Within GFN1-xTB (tight binding), alpha-Ge is found to have a Vickers hardness (empirical model) of 5.090 GPa, a longitudinal sound velocity vl (polycrystalline) of 4.808 km/s, a shear sound speed (polycrystalline) of 2.611 km/s and a ΘD (elastic) of 299.1 K. In the lab, it shows a Knoop hardness of 800 kgf/mm² (diamond, 298 K), a longitudinal speed of sound of 5400 m/s, a transverse speed of sound of 3.2 km/s (cubic) and a Debye temperature of 374 K (pure).

FePtGe2 [P21] was studied in PET-OMat-S (machine-learned potential), where its V/N equals 14.8 Å³/atom.

Mn2FeNi [P4/mmm] was studied in GGA-PBE (remark: doubtful: it includes the strain energy of another functional's geometry), where its ΔEf equals 0.06 eV/atom.

high quartz (SiO2) (+2% biaxial strain in the (10-10) plane) was studied in BKS (force field), where its V/N equals 14.0 Å³/atom. Experimentally, unstrained SiO2 (P6222) has a volume of 13.23 Å³/atom (diffraction).

zincblende CdO was studied in r²SCAN, where its V/N equals 16.5 Å³/atom. When CdO (Fm-3m) is measured, the volume is 12.94 Å³/atom (diffraction).

Within SCAN, CrAl3O6 [R3] (at 6 GPa) is found to have a net magnetization of 0.30 μ_B/atom.

Within SevenNet-0 (machine-learned potential), Ca2PbSnO6 [P4/mmm] is found to have a ΔEf of -1.79 eV/atom.

YAl4BN6 [P3m1] (at 12 GPa) was studied in revPBE, where its effective mass of electrons equals 1.69 m₀.